First-principles data

compound	space group	case	method	remark	result	observed
AlN(0001), with three F for every four top Al atoms, after replacing 3.0 N per nm² by 3 F each	-	reaction N(surface) + 3/2 F2(g) → 3 F(surface) + 1/2 N2(g), 1.00 nm² cell	r2SCAN+rVV10	not checked against measurements; a rebuilt layer, which a real surface needn't reach; the polar slab has an unscreened field	cumulative average reaction energy up to this coverage, starting from zero -12.27 eV	-
gaseous SiCpH2⁻	-	singlet, anion of: (cyclopentadienyl)dihydridosilicon	ωB97X-D3(BJ)	-	energy of zero-point vibrations 2.651 eV	-
β-Si3N4(0001) with 6.0 NH2 and 6.0 NH per nm²	-	band of the Si-N stretch of NH2 bonded to Si (one mode per cell) at the reacting site after the step N-H* + SiH3(NiPr2) → N-SiH3* + HNiPr2, 1.5 nm² cell	rev-vdW-DF2	the product may have lower forms	d_avg of the bonds involved in the stretching mode 1.740 Å	-
shorted parallel-plate capacitor made of (0001)-oriented WZ Al0.67Sc0.33N and (111)-oriented, titanium-terminated TiN electrodes	-	8 cation planes thick, ordered alloy with zigzag chains of the rarer cation, rock-salt TiN strained to fit the film, abrupt single-domain model, with Al in place of all the outermost cations at its top interface, polarized away from the top interface	RPBE on r2SCAN+rVV10 geometries	the same calculation in HSE06 missed its lab check; the electrode is strained by up to 5.6%	electron Schottky barrier height with polarization pointing away from the interface 0.60 eV; Schottky barrier for electrons Φ_Bn (P toward the contact) 1.65 eV; p-type Schottky barrier with polarisation pointing away from the interface 2.55 eV; hole Schottky barrier height with polarization pointing toward the interface 1.50 eV	-
exchange reaction MoOF4(g) + TiCl4(g) → MoOClF3(g) + TiCl3F(g)	-	-	PW6B95-D3(BJ)//ωB97X-D3(BJ)	not checked against measurements; part of the path wasn't followed, so the barrier may be higher	enthalpy of the singlet transition state relative to the separated reactants at 298 K 17.0 kJ/mol	-
H/Si(111) at a coverage of one H on every top-layer Si atom	-	etch step (*Si)3Si(OCH3) + HCl(g) → (*Si)2SiCl(OCH3) + *SiH (HCl breaking the Si-Si back bond), simulation cell of 1.15 nm²	HSE06-D3(BJ)//r2SCAN+rVV10 with a ωB97M-V cluster correction	not checked against measurements	reactant adsorption energy (negative if bound) -0.30 eV; product energy relative to the separated reactants -0.20 eV	-
a-Ga-Zn-O (cation ratio Ga:Zn = 1:2)	-	O atom (neighbours Zn at 1.94 Å (which has 4 O), Zn at 1.99 Å (4 O), Zn at 2.00 Å (4 O), Zn at 2.00 Å (4 O)), melt-quench model no. 2, without defects, 1 eV smearing, energy calibration from the experimental ZnO peak position	r2SCAN with half a core hole	not checked against measurements; a learned potential made the glass	O K-edge XANES peak height (absolute cross section, peak 1 of 2) 1.60 Mb; absolute height of the 2nd of 2 peaks in the oxygen K-edge absorption spectrum 0.52 Mb	-
amorphous Ga-Zn oxide (Ga:Zn = 2:1)	-	O atom (bonded to 2 Ga and 1 Zn; 3.38 Å from the defect) at an O vacancy holding one H (charge +1; as H on metal; the missing O was bonded to 2 Ga and 1 Zn; nearest metals Ga at 1.7 Å, Zn at 1.8 Å, Ga at 3.0 Å, Zn at 3.3 Å and Ga at 3.5 Å)	r²SCAN	such values missed their lab check; a learned potential made the glass	¹⁷O quadrupole coupling constant (C_Q) 5.40 MHz; η (EFG) 0.61	-
Ir(111), with a quarter layer of O in fcc hollows (2×2)	-	band of the bend of CH bonded to two C and Ir (mixed with the C-C stretch of CH bonded to two C and Ir; the highest in wavenumber of 6 such; one mode per cell) at the reacting site after the step RuCp2 → Ru(C5H5)* + C5H5*, 1.0 nm² cell	rev-vdW-DF2	such values missed their lab check in r2SCAN+rVV10; the product may have lower forms	harmonic frequency ω 1334 cm⁻¹	-
a-In-Ga-O (cation ratio In:Ga = 2:1)	-	O atom (bonded to 3 In and 1 Ga; 3.12 Å from the defect) at interstitial H (charge -1; as H on metal; nearest metals In at 1.8 Å, In at 1.9 Å, In at 2.9 Å, In at 3.0 Å and Ga at 3.7 Å)	r²SCAN	not checked against measurements; a learned potential made the glass; usually not the lowest form at this charge; without the cell's charged background, about 0.2 eV higher per unit of positive charge; with the core hole its sign may differ	O 1s BE shift (initial state only) vs. mean O BE of the defect-free film 0.51 eV; initial-state contribution to the O 1s binding energy shift, referenced to the same atom with no defect present 0.12 eV	-
aqueous [NbO(C3H2O4)(C3H3O4)(H2O)2]	-	distorted pentagonal bipyramidal, singlet, ligand bound by 4 carboxyl O, protonated at carboxyl O; ligand, in any protonation state: malonate	B3LYP-D4/C-PCM with no outer waters	-	bond length r(O-H) at the H bearing the most positive charge 0.973 Å; vibrational zero-point energy 458.1 kJ/mol; niobium coordination number (CN) 7	-
Mo substituting for Ni at the Σ5 (310)[001] symmetric tilt grain boundary in fluorite NiSi2	-	substituting for Ni 2.3 Å from the boundary plane, one solute atom per 0.92 nm²	r²SCAN	not checked against measurements	E_seg relative to a substitutional site in bulk NiSi2 (negative if bound) 0.42 eV	-
GaN(0001), with OH on three in four of the top Ga atoms and H2O on the rest	-	C atom (in C2H6In; bonded to 3 H and In; one of 2 alike) of the adsorbed product of the step O-H* + InMe3 → O-InMe2* + CH4, coverage 0.95 per nm²	HSE06 ΔSCF on r2SCAN+rVV10 geometries	its lab check passed, but had no case like this; the slab has an unscreened polarization field; the surface is metastable, as it has a lower form; the slab's own field lowers the top's lines by roughly 0.2 eV against the substrate's; the product may have lower forms	C 1s core ionization energy (relative to the vacuum level of the surface with no adsorbate, calibrated using one experimental peak) 288.64 eV	-
cubic Y2O3	Ia-3	F on O's site next to Si on Y's site, charge 0, on the Y site with 6 O at 2.25 to 2.33 Å, atom: Si with 3 O at 1.70 to 1.71 Å and 3 Y at 2.90 to 3.01 Å, part of the defect	PBEsol ΔSCF on r2SCAN geometries	such values missed their lab check; the frozen core may make Si's shifts 10 to 20% too large	Si 2p BE shift referenced to the silicon-on-yttrium defect with charge +1 -1.48 eV	-
rhombohedral AlLaO3	-	V_O center, N↑ − N↓ equivalent to 1 μB at q = +1 and 0 μB at q = 0	r²SCAN	this method missed its lab check	(1+/0) thermodynamic transition level above the valence band edge 3.18 eV; (1+/0) thermodynamic transition level below the conduction band edge 1.21 eV	-
reaction Ni(cyclo[C(CHCH3)CHCHCHCH])(EtCp)* → Ni(EtCp)* + cyclo[C(CHCH3)CHCHCHCH]* on Al-terminated Ni2Al3(10-11)	-	-	harmonic transition-state theory on r2SCAN+rVV10//rev-vdW-DF2	the same calculation in rev-vdW-DF2 missed its lab check on barriers	log10(k_f/s⁻¹) at 200 °C 9.2; log10(k_f/s⁻¹) at 300 °C 9.8; log10(k_f/s⁻¹) at 400 °C 10.3; log10 of the reverse reaction rate per site in s⁻¹ at unit coverages and 300 °C 0.4	-
amorphous indium gallium zinc oxide with an atomic ratio of In:Ga:Zn = 1:3:6	-	O atom (bonded to 1 In, 1 Ga and 2 Zn; 2.89 Å from the defect) at interstitial H (charge -1; as a hydroxyl; nearest metals Zn at 2.6 Å, Zn at 2.6 Å, Zn at 2.6 Å, Ga at 2.6 Å and Zn at 2.8 Å)	r²SCAN	not checked against measurements; a learned potential made the glass; it may ionize in a larger cell; metals trap two of the electrons, and in HSE06 such forms are almost never as stable as charge +1; includes a lasting rearrangement of the glass; without the cell's charged background, about 0.2 eV higher per unit of positive charge; with the core hole its sign may differ	O 1s BE shift (initial state only) vs. mean O BE of the defect-free film -0.19 eV; initial-state contribution to the O 1s binding energy shift, referenced to the same atom with no defect present 0.39 eV	-
4H-SiC (P63mc) doped with 7.6×10²⁰ cm⁻³ V (1.56% of the Si sublattice)	-	neutral dopants periodically arranged on quasi-cubic sites (4 C neighbors, C_s symmetry), undoped lattice constants from r2SCAN, SOC omitted	HSE06 on r2SCAN geometries	not checked against measurements; another form is close in energy, and other methods may prefer it	shift of the valence band maximum on doping, referenced to the host atomic cores -0.052 eV; retained spectral weight at the valence band maximum (VBM) 95 %; projection of the VBM state onto V 0.9 %; valence band edge spin splitting (minority minus majority) 0.004 eV; host-core-aligned shift of the conduction band minimum (CBM) with doping -0.049 eV; spectral weight retained by the conduction band edge 64 %	-
Nb3B4	Immm, No. 71	-	GGA-PBEsol	-	lattice parameter a 3.1309 Å; unit cell dimension b 3.2798 Å; c-axis lattice parameter 14.0311 Å	a = 3.137, b = 3.305, c = 14.82 Å (diffraction, on the paper's own axes)
third intermediate in the aqueous cleavage of the Si-N bond of SiF3-NHSiH3 (a cluster model of silicon nitride) by water	-	4 further explicit waters, in pure water, associative path; at this point: adduct	B3LYP-D4/C-PCM	-	silicon–nitrogen separation along the bond to the leaving group 1.977 Å; new-bond length d(Si–O) 1.638 Å; angle between the newly formed bond and the leaving-group bond 93 °	-
Ta3B4	Immm	averaged over orientations, single crystal with fully diffuse surfaces	PBEsol + a Boltzmann size-effect model	not checked against measurements; its bulk resistivity comes from a calculation that missed its lab check	ρ_film (5 nm, 295 K) 18.8 micro-ohm cm; ρ_film (10 nm, 295 K) 14.1 micro-ohm cm; ρ_film (20 nm, 295 K) 11.5 micro-ohm cm; ρ_film (50 nm, 295 K) 9.94 micro-ohm cm	-
polar Pca2_1 Hf0.5Zr0.5O2(001) slab between the (110) faces of two molybdenum electrodes shorted together	-	8 cation planes thick, ordered alloy, bcc Mo strained to fit the film, abrupt single-domain model, polarization relative to cubic fluorite, Ru replacing the metal in the top electrode's first plane, P pointing away from the top interface	TASK on r2SCAN+rVV10 geometries	the same calculation in HSE06 missed its lab check	electron Schottky barrier height with polarization pointing away from the interface 2.20 eV; Schottky barrier for electrons Φ_Bn (P toward the contact) 1.80 eV; p-type Schottky barrier with polarisation pointing away from the interface 3.12 eV; hole Schottky barrier height with polarization pointing toward the interface 3.52 eV	-
amorphous indium gallium zinc oxide with an atomic ratio of In:Ga:Zn = 1:3:2	-	O atom (bonded to 1 In and 3 Ga at 1.89 to 2.21 Å), pristine, quenched model 6	LAK on r2SCAN geometries	such values missed their lab check; a learned potential made the glass; the sign means little, as η is near 1	¹⁷O quadrupole coupling constant (C_Q) 3.33 MHz	-
fluorine-passivated Si0.5Ge0.5(100)-2×1 surface with a single F bonded to every dimer atom	-	etch step F2(g) → F (on a further Ge and a further Si) + F (on the site's neighbour Si), with the surface's Ge-Si parted (the first reaction of F2 near the Ge-Si dimer bond of (*Ge)(*Si)(*SiF)GeF), at a site with one Ge that starts bonded to F at 1.75, Si at 2.40, Si at 2.47 and Ge at 2.44 Å, 1.22 nm² cell	transition-state theory on HSE06-D3(BJ)//r2SCAN+rVV10	r2SCAN+rVV10 missed its lab check on barriers; another bond may react more easily; one random arrangement of the alloy; the saddle may be that of another motion	log10 reaction rate (s⁻¹ per free site, from gas, 1 Torr, 25 °C) 3.6; log10 reaction rate (s⁻¹ per free site, from gas, 1 Torr, 250 °C) 3.6; log10 reaction rate (s⁻¹ per free site, from gas, 1 Torr, 600 °C) 3.8	-